Calculated properties

Q: What does PBE give for TiIrSi2 (P21/m)?
A: The N(E) within ~0.2 eV of EF is 0.563 states/eV per atom.

Task: estimate the RPBE result for silver replacing silicon in orthorhombic GeSiO4 (#20) (1 in every 4 substituted) (remark: doubtful: it includes the strain energy of another functional's geometry).
Answer: substitution energy 10.34 eV

Task: estimate the HSE06@PBE result for a neutral missing sulfur atom in a sheet of WSTe (36-atom simulation cell).
Answer: calculated largest eigenvalue gap in the neighborhood of the Fermi level 1.321 eV and calculated ε(lowest unoccupied) − ε(highest occupied) 1.321 eV

Q: What does HSE06 give for a (100) film of Al5P3As2 (thickness ≈ 8 Å, indexed as {110} in the underlying cubic cell, N substituted for the outermost As)?
A: The calculated band gap Eg is 2.05 eV.

Task: estimate the WC result for the (100) surface of TaNiAl2 (I-4m2) (5.6 Å film).
Answer: calculated band gap Eg 0.00 eV

Q: What does PBE+D4 give for tetragonal Bi2O2Te (101) (#139) (3.8-Å-thick slab)?
A: The calculated band gap Eg is 0.97 eV.

Task: estimate the PET-OMat-S (machine-learned potential) result for NiAs-type SnCu (10-10) (#194) (10.9-Å-thick slab).
Answer: E_surf 0.69 J/m2

Q: What does PBE give for a neutral germanium antisite on the tungsten site (next to 3 Ge and 7 Si) in orthorhombic W3GeSi5 (#42) (supercell size: 27 atoms, reference: pure elements)?
A: The ΔEf is 4.45 eV.

Q: What does PBEsol give for a neutral gallium antisite on the indium site (site 1 of 3) in monoclinic InGaP2 (#6) (supercell size: 24 atoms, reference: pure elements) (remark: doubtful)?
A: The ΔEf is -0.33 eV.

Task: estimate the PBEsol result for antifluorite K2Te (111) (19.0-Å-thick slab).
Answer: electron affinity (EA) 1.49 eV

Q: What does r²SCAN+D3(BJ) give for monoclinic HfZrTa2Te8 (#10)?
A: The N(E) within ~0.4 eV of EF is 0.425 states/eV per atom.

Task: estimate the PBEsol result for sodium replacing lithium in tetragonal LiGaSe2 (#115) (1 in every 8 substituted).
Answer: calculated largest eigenvalue gap in the neighborhood of the Fermi level 1.152 eV and calculated ε(lowest unoccupied) − ε(highest occupied) 1.152 eV
In the lab, LiGaSe2 (Pna21) shows a band gap of 3.66 eV (at 80 K, from the optical absorption edge, on a single crystal).